Computed values

[r2SCAN+U fit to orders, mean field] Ac2NiMnO6 (I4/m, #87), transition: Curie: mean-field Curie temperature by the fit to orders = 495 K
[r2SCAN+rVV10] LiCdI3 (P3m1): theoretical excess of a free layer's least direct gap over its band gap = 0.24 eV, depth of a free layer's highest filled level below the vacuum's = 6.42 eV, step in the vacuum level across a free layer = 1.57 eV, theoretical excess of a free layer's band gap over the crystal's = -0.28 eV, net moment of a free layer = 0 μB per nm²
[r2SCAN meta-GGA] Ac3NiAs6 (P2_1/m, #11): formation energy = -1.02 eV per atom
[r2SCAN+U] Li2Mn3F12 (R-3, #148): density = 3.69 g/cm³, energy above competing phases = 24 meV/atom
[r2SCAN+U+rVV10] RbVMoF6 (Pmmm, #47): formation energy = -2.92 eV per atom
[r2SCAN meta-GGA] Ca2Zr5O12 (P1, #1): formation energy = -3.63 eV per atom
[r2SCAN+rVV10] KBiSe2 (R-3m): density = 5.62 g/cm³, energy above competing phases = -66 meV/atom, cohesive energy = 3.15 eV/atom
[DFT (PBE)] Na3AgO2 (Ibam, #72): volume = 15.2 Å³ per atom [lab value: volume 14.74 Å³/atom (diffraction)]
[DFT (PBE)] LaO (P-3m1, #164): density = 5.39 g/cm³, cohesive energy = 6.44 eV/atom, states at Fermi level = 0.07 per eV per atom
[r2SCAN+rVV10] RbFeF4 (Pbcm): largest atomic moment = 3.92 μB, magnetisation = 0.00 T, lead of parallel spins over the best other order = -105 meV per magnetic atom
[HSE06 hybrid DFT] HfSnO4 (Cmmm, #65): net magnetic moment = 0.00 μB per atom
[the learned potential PET-MAD, at its own relaxed structure and not DFT's] ordered NbI3.5Br0.5 (Cc, #9): volume in a learned potential, at its own relaxed structure = 36.60 Å³ per atom, formation energy in a learned potential, at its own relaxed structures = -0.605 eV per atom, energy above rivals in a learned potential, at its own relaxed structures = 42 meV per atom